Benchmark for K2Sb2Al2O7 (P-3m1)

Lattice constant a
- calculated, DFT (PBEsol): 5.656 Å
- calculated, r2SCAN meta-GGA: 5.654 Å
- expt.: 5.633 Å (293 K, diffraction)

Volume
- calculated, r2SCAN+D3(BJ)-ATM: 16.89 Å³/atom
- calculated, HSE06 hybrid DFT: 17.43 Å³/atom
- calculated, r2SCAN meta-GGA: 17.13 Å³/atom
- calculated, PET-MAD-S 1.6 (machine-learned potential): 17.04 Å³/atom
- calculated, r2SCAN+rVV10: 16.78 Å³/atom
- calculated, PBE+D3: 17.86 Å³/atom
- calculated, r2SCAN0: 16.87 Å³/atom
- calculated, the RPA on the volume (on r2SCAN's orbitals): 17.14 Å³/atom
- calculated, DFT (PBEsol): 17.2 Å³/atom
- calculated, PET-OMat-S+D3(BJ) (machine-learned potential): 17.31 Å³/atom
- calculated, DFT (PBE): 18.02 Å³/atom
- expt.: 17.00 Å³/atom (293 K, diffraction)

Lattice constant c
- calculated, r2SCAN meta-GGA: 8.047 Å
- calculated, DFT (PBEsol): 8.07 Å
- expt.: 8.045 Å (293 K, diffraction)